{"compound": "Ca2Ru3O8", "space_group": "P1, No. 1", "method": "hybrid DFT (HSE06)", "calculated widest gap near the Fermi level [eV]": 1.439, "calculated gap between filled and empty levels [eV]": 1.439, "largest spin moment on one atom [μB]": 1.294}
{"compound": "TiSi", "space_group": "Cmcm, No. 63", "system": "(010) facet, film 9.3 angstroms in thickness", "method": "HSE12s", "remark": "doubtful: it includes the strain energy of another functional's geometry", "surface energy [J/m2]": 2.05}
{"compound": "zircon-type ScVO4", "system": "phosphorus-on-vanadium substitution, 1-in-6 replacement", "lab value": "undoped ScVO4 (I41/amd): optical gap 3.49 eV (77 K, lowest band of the luminescence excitation spectrum)", "method": "M08-HX", "calculated widest gap near the Fermi level [eV]": 7.801, "calculated gap between filled and empty levels [eV]": 7.801}
{"compound": "Al4Ti3C6", "space_group": "R-3m, No. 166", "system": "neutral titanium vacancy defect (site 1 of 2), supercell of 52 atoms", "method": "r2SCAN+rVV10", "density of states within about 0.4 eV of the Fermi level [states/eV per atom]": 0.233}
{"compound": "BaMgAg", "space_group": "Pnma, No. 62", "system": "(001) facet, film 17.9 angstroms in thickness", "method": "rev-vdW-DF2", "remark": "doubtful", "density of states within about 0.2 eV of the Fermi level [states/eV per atom]": 0.694}
{"compound": "Co2SnGe", "space_group": "P21/c", "system": "(001) surface, 10.7 Å film", "method": "DFT (PBEsol)", "mean distance to the nearest neighbour [Å]": 2.373, "distance between the film's outermost nuclei [Å]": 10.60, "shortest distance between two atoms [Å]": 2.298}
{"compound": "NbAsO5", "space_group": "P4/n, No. 85", "system": "(100) facet, film 16.5 angstroms in thickness", "method": "MS0", "ionization energy [eV]": 7.98}
{"compound": "orthorhombic AgInSe2", "system": "(010) facet, film 4.3 angstroms in thickness", "method": "optB86b-vdW", "ionization energy [eV]": 5.68}
{"compound": "Cd5B3O9F", "space_group": "Cm, No. 8", "system": "neutral boron vacancy defect (site 2 of 2), supercell of 36 atoms", "method": "r2SCAN0", "remark": "doubtful", "calculated widest gap near the Fermi level [eV]": 3.467}
{"compound": "ZrIn2Al", "space_group": "I4/mmm", "system": "(100) surface, 4.1 Å film", "method": "DFT (r2SCAN)", "mean distance to the nearest neighbour [Å]": 2.885, "distance between the film's outermost nuclei [Å]": 2.212, "shortest distance between two atoms [Å]": 2.740}
{"compound": "In2TeSe", "space_group": "R-3m, No. 166", "system": "(11-20) facet, film 8.5 angstroms in thickness", "method": "DFT (PBEsol)", "work function [eV]": 4.25}
{"compound": "Hf2ZrN4", "space_group": "Cmcm, No. 63", "system": "neutral nitrogen vacancy defect (next to 3 Hf and 2 Zr), 42-atom supercell, referenced to the pure elements", "method": "hybrid DFT (HSE06)", "remark": "doubtful: it includes the strain energy of another functional's geometry", "defect formation energy [eV]": 3.01}